First-principles data

Ag4La3Mg (P4/mmm), Mg_La^{0} center (12-fold site), 32-atom supercell | r2SCAN | electronic DOS in a window of about ±0.4 eV centered on the Fermi energy 0.835 states/eV per atom
AlInS2 (I4/mcm) | HSE06 | electronic DOS in a window of about ±0.4 eV centered on the Fermi energy 0.065 states/eV per atom
CsMnVCl6 (P312), neutral H interstitial, 27-atom cell | GAM | electronic DOS in a window of about ±0.4 eV centered on the Fermi energy 0.427 states/eV per atom | spin polarisation near the Fermi level 100 % | total spin moment ms of the cell 22 Bohr magnetons | maximum site-projected spin moment 4.545 Bohr magnetons
NiPdGe (P4/nmm), Cr_Ge center, 1 of 8 replaced | HSE06 | electronic DOS in a window of about ±0.4 eV centered on the Fermi energy 0.228 states/eV per atom | spin polarisation near the Fermi level 43.24 % | total spin moment ms of the cell 3.177 Bohr magnetons | maximum site-projected spin moment 3.455 Bohr magnetons
NiV3 (Pm-3n), Nb_V center, 1 of 24 replaced | r2SCAN | electronic DOS in a window of about ±0.4 eV centered on the Fermi energy 1.266 states/eV per atom
post-perovskite calcium ruthenium trioxide | PBEsol | electronic DOS in a window of about ±0.4 eV centered on the Fermi energy 0.682 states/eV per atom
Al3NiIr2Ti3 (P-62m) | r²SCAN+rVV10 (remark: doubtful: the average over energy may be far from the value at the Fermi level itself, and can even change the other way) | electronic DOS in a window of about ±0.4 eV centered on the Fermi energy 0.377 states/eV per atom
TaHfSe3Te (P3m1), V_Se^{0} center (site 3 of 3), 24-atom supercell | rVV10 | electronic DOS in a window of about ±0.4 eV centered on the Fermi energy 0.435 states/eV per atom
YLa2Sb2 (P4/mbm), Sn_Sb center, 1 of 16 replaced | HSE06 | electronic DOS in a window of about ±0.4 eV centered on the Fermi energy 0.675 states/eV per atom
Sn2InAg3 (Cmcm) | r2SCAN | electronic DOS in a window of about ±0.4 eV centered on the Fermi energy 0.324 states/eV per atom
WV2HfN2 (P4mm), P_N center (next to 4 Hf, 1 V and 1 W), doped with 12.5% phosphorus | MS0 | electronic DOS in a window of about ±0.4 eV centered on the Fermi energy 0.535 states/eV per atom
Fe2LaKO6 (P4/mmm), V_O^{0} center (site 2 of 3), 40-atom supercell | r²SCAN+rVV10 | electronic DOS in a window of about ±0.4 eV centered on the Fermi energy 0.189 states/eV per atom | spin polarisation near the Fermi level 1.91 % | total spin moment ms of the cell 33.74 Bohr magnetons | maximum site-projected spin moment 3.586 Bohr magnetons
Ga3ZnHf3 (C2/m) | PBEsol | electronic DOS in a window of about ±0.4 eV centered on the Fermi energy 0.494 states/eV per atom
Fe5B2Si (I4/mcm), Ag_Si center, 1 of 4 replaced | PBEsol (remark: doubtful: it relaxed to a cell whose proportions differ from the given one's by over 8%) | electronic DOS in a window of about ±0.4 eV centered on the Fermi energy 0.859 states/eV per atom | spin polarisation near the Fermi level -39.45 % | total spin moment ms of the cell 33.33 Bohr magnetons | maximum site-projected spin moment 1.980 Bohr magnetons
fct PtCo | r²SCAN+rVV10 | electronic DOS in a window of about ±0.4 eV centered on the Fermi energy 0.820 states/eV per atom | spin polarisation near the Fermi level -64.38 % | maximum site-projected spin moment 2.173 Bohr magnetons; vs observed: ordered moment 1.7 μB (for Co, on a powder)
Al3Ba2 (P-1), Zn_Al center (site 1 of 2), 1 of 18 replaced | HISS | electronic DOS in a window of about ±0.4 eV centered on the Fermi energy 0.465 states/eV per atom